At the LAK level, CsGeB3O7 [Pna21] shows an enthalpy of formation of -2.39 eV atom⁻¹. According to PBE+D3, calcite CaCO3 has a high-frequency relative permittivity of 2.75. In the lab, CaCO3 (R-3c) shows an electronic permittivity of 2.182 (calcite, along c, extrapolated from visible refractive index, refractive index dispersion). According to G₀W₀@HSE06, cubic BiAgCs2Cl6 (after r2SCAN+rVV10 structural relaxation) has a calculated minimum direct band gap of 4.82 eV. According to PBEsol+U, on the crystal relaxed again in that, inverse spinel Fe2NiO4 [Imma, #74] (remark: the highest polar mode's) has a zone-centre transverse optical phonon frequency of 665 cm⁻¹. According to r2SCAN0, EuF3 [Pnma, #62] has a calculated electronic band gap of 6.61 eV. At the PBE+D3 level, KSb5S8 [Pc, #7] shows an a-axis lattice constant of 8.107 angstrom, a cell parameter along the b axis of 19.271 angstrom, a unit cell dimension c of 11.826 angstrom and a unit-cell angle β of 131.14 degrees. According to revPBE, rutile NiF2 [P4_2/mnm, #136] has a spin moment at the Ni site of 1.63 μ_B. In the lab, it shows an ordered moment of 2 μB (rutile, for Ni). According to PBE0, hcp Re [P6_3/mmc, #194] has a bulk modulus B of 410 GPa. Experimentally, it has a bulk modulus of 365 GPa (polycrystal, 298 K). At the revPBE level, spinel ZnGa2O4 [Fd-3m] (remark: the highest of several) shows a longitudinal optical phonon frequency at the Γ point of 611 cm⁻¹. According to r2SCANh, orthorhombic perovskite FeTbO3 has an a-axis lattice constant of 5.594 angstrom, a cell parameter along the b axis of 7.601 angstrom and a unit cell dimension c of 5.280 angstrom. Experimentally, it has a = 5.33, b = 5.6, c = 7.65 Å (orthorhombic perovskite, single crystal, 300 K, Pbnm setting, x-ray diffraction, on the paper's own axes). At the GLLB-SC level, B1 YN (structure from r2SCAN relaxation) shows a calculated electronic band gap of 1.60 eV. In the lab, it shows a band gap of 1.5 eV. According to PBE0, Fe2As [P4/nmm, #129] has an enthalpy of formation of -0.09 eV atom⁻¹. According to TASK, orthorhombic GeS (after r2SCAN+rVV10 structural relaxation) has a calculated electronic band gap of 1.69 eV. Measurements on it find a band gap of 1.59 eV (single crystal, room-temperature absorption). At the r2SCAN meta-GGA level, Nb4Sr5O15 [P-3c1, #165] (after r2SCAN+rVV10 structural relaxation) shows a high-frequency relative permittivity of 4.51. At the HISS level, In2Ba2Se5 [Pbca, #61] (after r2SCAN+rVV10 structural relaxation) shows a calculated electronic band gap of 2.73 eV. At the BLYP, Reuss's bound, as under hydrostatic pressure level, mullite-type PbAlO4B shows a bulk modulus B of 57 GPa.